According to r2SCAN+rVV10, P-4m2 Ga2AsP(112) [zincblende (110)] on Cmc21 Bi2SiO5(110) has an ideal work of separation of 1.24 J m-2, a d$_{min}$ (film–substrate) of 1.89 Å and a dipole potential step across the interface of 1.82 eV.
At the a dielectric-dependent hybrid+SOC level, the KNb$_{x}$Sb$_{1-x}$O$_{3}$ (x = 0.5)–AgNbO$_{3}$ heterointerface, coherently strained to (001)-oriented Y$_{0.5}$Bi$_{0.5}$ScO$_{3}$ shows a band offset VBM(KNb$_{0.5}$Sb$_{0.5}$O$_{3}$) − VBM(AgNbO$_{3}$) of -1.12 eV, a computed band gap E$_{g}$ of KNb$_{0.5}$Sb$_{0.5}$O$_{3}$ of 4.50 eV and a computed band gap E$_{g}$ of AgNbO$_{3}$ of 2.25 eV.
At the r2SCAN+rVV10 level, the KF(100)/AlGaAs$_{2}$(001) [zincblende (100)] interface shows an ideal work of separation of 0.422 J m-2, a d$_{min}$ (film–substrate) of 1.93 Å and a dipole potential step across the interface of -1.54 eV.
At the r2SCAN+rVV10 level, the CaCl$_{2}$(110)/KDyS$_{2}$(10-14) interface shows an ideal work of separation of 0.585 J m-2, a d$_{min}$ (film–substrate) of 2.84 Å and a dipole potential step across the interface of 1.68 eV.
According to r2SCAN+rVV10, the Ag(100)/t-ZrO$_{2}$(001) interface (remark: this method failed a lab check: work of separation) has an ideal work of separation of 0.641 J m-2.
At the r2SCAN meta-GGA level, hexagonal HfTa$_{3}$Ni$_{2}$ (P6/mmm, #191) shows an E$_{form}$ of 0.18 eV/atom.
At the an estimate of the branch point (r2SCAN) level, triclinic PbHg$_{3}$CdZn$_{4}$Sn$_{3}$O$_{16}$ (P1, #1) shows a charge neutrality level above the VBM of 2.28 eV.
According to r2SCAN with hybrid band edges, GaN covered by a-Si$_{0.7}$Y$_{0.3}$O$_{1.85}$ (remark: a learned potential made the glass; this method failed a lab check: barrier for electrons) has an electron injection barrier of 3.25 eV.
At the r2SCAN meta-GGA level, zinc-blende GaP (F-43m, #216) shows a volume of 20.3 Å3/atom. Measurements on it find a volume of 20.24 Å³/atom (diffraction).
According to r2SCAN+rVV10 with HSE06 band edges, I41/amd SrCu2O2(100) on P63/mmc MoS2(0001) has a band offset VBM(SrCu$_{2}$O$_{2}$) − VBM(MoS$_{2}$) of 0.266 eV and a band offset CBM(SrCu$_{2}$O$_{2}$) − CBM(MoS$_{2}$) of 1.91 eV.
According to r2SCAN+rVV10, Pm-3m SrTiO3(110) on P-43m Cu3NbSe4(110), fit 2 has an ideal work of separation of 0.819 J m-2, a d$_{min}$ (film–substrate) of 1.91 Å and a dipole potential step across the interface of -0.332 eV.
At the r2SCAN+rVV10 level, the Pt(100)/MgS(100) interface shows a d$_{min}$ (film–substrate) of 2.37 Å and a dipole potential step across the interface of 2.29 eV.